ordered In$_{0.5}$Al$_{0.5}$P in P$\bar{4}$m2, #115, uniaxial strain ε = -1% along [110]
functional: GW (G₀W₀@PBE)
calculated smallest direct gap: 2.271 eV
expt.: In0.5Al0.5P (zincblende random alloy, F-43m): smallest direct gap 2.6 eV (film, low-temperature optical absorption)

argutite (GeO$_2$)
functional: DFT (LDA)
calculated smallest direct gap: 1.730 eV
expt.: band gap 4.68 eV (rutile, 10 K, optical absorption)

Mo$_2$S$_2$SeTe in P3m1, #156, [0001] axis strained by +2%, remaining dimensions unchanged
functional: PBE0@PBE
calculated smallest direct gap: 1.763 eV

ordered Ge$_{0.25}$Si$_{0.75}$O$_2$ in Pmmm, #47, uniaxial strain ε = -1% along [001]
functional: RPBE
calculated smallest direct gap: 4.076 eV